Tm2O3 (C2/m): calculated and measured properties

Bulk modulus: calculated: r2SCAN meta-GGA 172 GPa | measured: 169 GPa (powder, pressure-volume equation of state)